Fe7Ca2O11 (C2/m) was studied in DFT (r2SCAN), where its theoretical density equals 5.13 g/cm³, its signed distance to the hull of all other phases (positive above) equals 30 meV per atom and its cohesive energy (E_coh) equals 5.32 eV atom⁻¹. Within RPBE, a (112)-oriented GaMnNi2 surface (I4/mmm) (remark: relaxed again to a c axis 6% longer than its try's) is found to have an energy of oxygen adsorption with the revised Perdew–Burke–Ernzerhof (RPBE) functional of 0.119 eV. fluorite-type PtAl2 (Fm-3m) was studied in r²SCANh, where its formation enthalpy equals -1.01 eV atom⁻¹. In experiments on it, the formation enthalpy is -252 kJ/mol (quoted from the de Boer and Pretorius compilations). Al8As7N (C2) (NM calculation) was studied in r²SCAN+rVV10, where its volume per atom equals 20.6 A^3/atom. ZnSr2AsN (P4/mmm) was studied in r²SCAN+rVV10, where its theoretical density equals 5.10 g/cm³, its signed distance to the hull of all other phases (positive above) equals 153 meV per atom, its cohesive energy (E_coh) equals 3.56 eV atom⁻¹ and its D(EF) equals 0.15 per eV per atom. Within DFT (r2SCAN), SnNiSc (P-62c) is found to have a volume per atom of 17.6 A^3/atom. When SnNiSc (Pnma) is measured, the volume is 18.03 Å³/atom (diffraction). Within DFT (r2SCAN), GaInZnO4 (R3m) is found to have a magnetization M of 0.00 Bohr magnetons per atom. Within hybrid DFT (HSE06), Bi2GeSe4 (R-3m) is found to have a calculated Eg (direct) of 0.86 eV and a calculated band gap with SOC of 0.32 eV. A neutral Te vacancy in RhSbTe (P2_13) (Te-rich conditions) was studied in r²SCAN+rVV10, where its defect formation energy equals 3.68 eV. ordered CdTe0.75Se0.25 (Pmm2) was studied in DFT (r2SCAN), where its magnetization M equals 0.00 Bohr magnetons per atom. Within DFT (r2SCAN), Ir16CoSi15 (Cm) (remark: the magnetic order is undecided) is found to have a max. atomic moment of 2.12 Bohr magnetons, a Js of 0.00 T, a magnitude of the spin polarisation P at the Fermi energy of 0.00 % and an E(lowest non-FM order) − E(FM) of -1 meV per magnetic atom. FeNi15Si8O32 (C2/m) was studied in hybrid DFT (HSE06) (remark: the magnetic order is undecided), where its magnetization M equals 0.04 Bohr magnetons per atom.